{"compound": "AuScO2", "space_group": "#194", "system": "biaxially strained by -1.5% in the (0001) plane", "method": "PBEsol", "hole effective mass m_h* harmonically averaged over directions [m_0]": 0.558, "energy relative to the unstrained structure [meV per atom]": 4.466, "mean biaxial stress (tension positive) [GPa]": -3.390}
{"compound": "In2GaAlO4", "space_group": "P-31m", "method": "PBE", "V/N [Å^3/atom]": 12.7}
{"compound": "Al6O", "space_group": "#166", "method": "r²SCAN", "E_f [eV atom⁻¹]": -0.52}
{"compound": "β-Si3N4", "space_group": "P63/m", "system": "started as P63/m", "method": "non-SCC DFTB (tight binding)", "V/N [Å^3/atom]": 10.5, "measured": "volume = 10.39 Å³/atom (150 K, diffraction)"}
{"compound": "KInHf2Se6", "space_group": "#38", "system": "pressurized to 6 GPa", "method": "LDA", "remark": "doubtful", "near-Fermi-level density of states (DOS, window half-width ≈ 0.2 eV) [states/eV per atom]": 0.185}
{"compound": "hexagonal lanthanum oxide", "space_group": "#164", "system": "biaxially strained by -3% in the (0001) plane", "method": "PBEsol", "out-of-plane strain ε_⊥ for the (0001) orientation [%]": 3.866}
{"compound": "CoPt2NiSi4", "space_group": "Pm", "system": "+1.5% biaxial strain in the (001) plane", "method": "PET-OMat-S (machine-learned potential)", "V/N [Å^3/atom]": 13.8}
{"compound": "Sr2HfTiO6", "space_group": "Amm2", "system": "started as Amm2", "method": "r²SCAN", "remark": "doubtful", "CBM effective mass [m_0]": 2.87}